Simulation summary

formula & symmetry & case & measured & method & remark & result \\
\hline
CuGaTi$_2$O$_6$ & R3 & -3.6% biaxial strain in (10$\bar{1}$0), no Poisson relaxation & - & DFT (PBEsol) & doubtful & electron effective mass m* 2.09 m0 \\
Ba$_4$YAsO$_8$ & Cmmm & - & - & hybrid DFT (HSE06) & - & volume per atom 16.0 Å³ per atom \\
HfNb6C2N5 & Imm2 & - & - & SOGGA & - & DOS within ~0.4 eV of E$_F$ 0.416 states/eV per atom \\
Ti$_2$NiAl$_3$ & R$\bar{3}$m & at the lattice parameters of Hf$_2$NiAl$_3$ & - & hybrid DFT (HSE06) & - & polycrystalline transverse sound velocity 4.239 km/s; Debye temperature derived from elastic moduli 549.3 K \\
CoIrSi & P6$_3$/mmc & at the lattice parameters of CoNiSi & - & DFT (PBEsol) & - & average nearest-neighbor distance 2.297 Å; mean Ir-site bond distance (CN = 14) 2.525 Å \\
C$_{34}$H$_{42}$N$_6$NiS$_4$ & P$\bar{1}$ & at 3 GPa & - & rVV10 & doubtful: the cell isn't fully relaxed & theoretical direct band gap 0.406 eV \\
barium fluoride & P6$_3$/mmc & - & BaF2 (Fm-3m): volume = 19.86 Å³/atom (diffraction) & DFT (r2SCAN) & - & volume per atom 16.7 Å³ per atom \\
C$_{12}$Cl$_8$N$_4$S$_2$ & C2/m & - & - & r²SCAN+rVV10 & - & formation energy 0.23 eV atom⁻¹ \\